First-principles data

Measurements on unstrained CdSe (hexagonal, P63mc) find a band gap of 1.8 eV. When wurtzite cadmium selenide (P63mc) (in the CdS lattice) is calculated with GLLB-SC, the calculated direct gap Eg,dir is 1.743 eV.
We ran GLLB-SC on orthorhombic ordered Sn0.5Ge0.5O2 (Pmn21) and found that its calculated direct gap Eg,dir is 2.545 eV.
When tetragonal SnCs2BrClI4 (I4mm) (+3% (001) biaxial strain, out-of-plane dimension fixed) is calculated with PBE, the calculated direct gap Eg,dir is 0.677 eV.
When hexagonal La3BaP3S (P-6m2) is calculated with PBE0, the calculated direct gap Eg,dir is 2.458 eV.
Experiment gives SrHfO3 (Pnma) a band gap of 6.1 eV (film, spectroscopic ellipsometry). When tetragonal SrHfO3 (I4/mcm) (+1.5% uniaxial strain along [100]) is calculated with HSE06@PBE, the calculated direct gap Eg,dir is 5.782 eV.
We ran PW91 on orthorhombic Ti2LaKO6 (Amm2) (-0.5% equibiaxial strain in (001)) and found that its calculated direct gap Eg,dir is 2.295 eV.
When monoclinic Bi2RbCsF8 (P2/m) (+1% equibiaxial strain in (010)) is calculated with PBE0@PBE (remark: doubtful: the k-points may have missed a band edge, or a crossing of bands), the calculated direct gap Eg,dir is 6.800 eV.
When a 2D sheet of platinum dioxide is calculated with revPBE, the calculated direct gap Eg,dir is 2.108 eV.
When monoclinic Y3Sc2B3N8 (Pm) is calculated with HSE06, the calculated direct gap Eg,dir is 1.710 eV.
When unstrained BeO (wurtzite, P63mc) is measured, the band gap is 10.6 eV. We ran PBE0@PBE on BeO (F-43m) (+1.6% biaxial strain in the (111) plane) and found that its calculated direct gap Eg,dir is 9.556 eV.
We ran BLYP on monoclinic Ge3SeTe2 (C2/m) (pressure: 2 GPa) and found that its calculated direct gap Eg,dir is 0.256 eV.
When tetragonal Ge3ZrO8 (P-4m2) is calculated with HSE06@PBE, the calculated direct gap Eg,dir is 3.098 eV.